According to SevenNet-l3i5 (machine-learned potential), Nb3WO8 in Pm-3m (+1.6% uniaxial strain along [111]) has a cell volume per atom of 10.8 Å³/atom.

At the MS0 level, SnSi2Ge3 in P3m1 (biaxially strained by -1% in the (0001) plane) shows a cell volume per atom of 23.2 Å³/atom.

According to r²SCAN+rVV10, CdI2-type germanium ditelluride has a cell volume per atom of 27.2 Å³/atom.

At the MACE-MPA-0 (machine-learned potential) level, LaNi2BiC in Cmcm shows a cell volume per atom of 18.5 Å³/atom.

At the sX-LDA level, Mg2STe in P3m1 (under uniaxial strain of -1% in the [0001] direction) shows a cell volume per atom of 26.1 Å³/atom.

According to HSE12s, MgZrZn in P4/nmm (biaxially strained by +3.6% in the (001) plane) has a cell volume per atom of 19.9 Å³/atom.

According to TM, Pd4Al7In in P-43m has a cell volume per atom of 17.5 Å³/atom.

According to MACE-MPA-0 (machine-learned potential), HfIn2 in P4/mmm has a cell volume per atom of 23.6 Å³/atom.

According to MS0, Cu2O (copper(I) oxide) in Pn-3m has a cell volume per atom of 12.9 Å³/atom. In experiments on Cu2O (Pn-3m), the volume is 12.97 Å³/atom (diffraction).

At the SevenNet-0 (machine-learned potential) level, Cd6Te3S2Se in Cm shows a cell volume per atom of 31.6 Å³/atom.

At the GGA-PBEsol level, MgTe (magnesium telluride) in Fm-3m (biaxially strained by +1.5% in the (001) plane) shows a cell volume per atom of 26.3 Å³/atom. Measurements on unstrained MgTe (P63mc) find a volume of 33.00 Å³/atom (diffraction).

According to r²SCAN+SOC, Pd2Au2Sn in I4/mmm has a cell volume per atom of 17.0 Å³/atom.

At the GGA-PBEsol level, Fe2GaV in Fm-3m (biaxially strained by -0.75% in the (001) plane) shows a cell volume per atom of 11.1 Å³/atom.

At the GGA-PBEsol level, SrLa2SnO6 in R3 shows a cell volume per atom of 15.5 Å³/atom.

At the HSE level, SrHgO2 in P63/mmc shows a cell volume per atom of 20.4 Å³/atom. In the lab, SrHgO2 (P3221) shows a volume of 20.14 Å³/atom (diffraction).

According to r²SCAN+D3(BJ)-ATM, Sn3GeO8 in P-4m2 has a cell volume per atom of 12.7 Å³/atom.